Simulation summary

With PET-OMAD-S (machine-learned potential), we obtain for LiZnPSe4 (space group I-4) a formation energy of -0.5 eV per atom.
Calculations on WGeSi (space group C2/m) with DFT (PBE) yield a formation energy of 0.0 eV per atom.
With DFT (r2SCAN), we obtain for Ta2MoWO11 (space group R3m) (remark: doubtful: it includes the strain energy of another functional's geometry) a formation energy of -2.6 eV per atom.
With DFT (PBEsol), we obtain for NbPO5 (space group P4/nmm) a formation energy of -2.6 eV per atom.
Calculations on lakargiite (CaZrO3) with DFT (r2SCAN) (remark: doubtful: it includes the strain energy of another functional's geometry) yield a formation energy of -3.6 eV per atom. Experiment gives CaZrO3 (Pnma) a formation enthalpy of -1767 kJ/mol (298 K, Kubaschewski's thermochemical tables).
Calculations on HfZr2W3N6 (space group P-6) with DFT (PBEsol) yield a formation energy of -1.2 eV per atom.
With DFT-LDA, we obtain for KLi4NbO5 (space group P-1) a formation energy of -2.5 eV per atom.
With PET-OMAD-S+D3(BJ) (machine-learned potential), we obtain for ordered Hf0.5Zr0.5Br2Cl2 (space group P2) a formation energy of -1.8 eV per atom.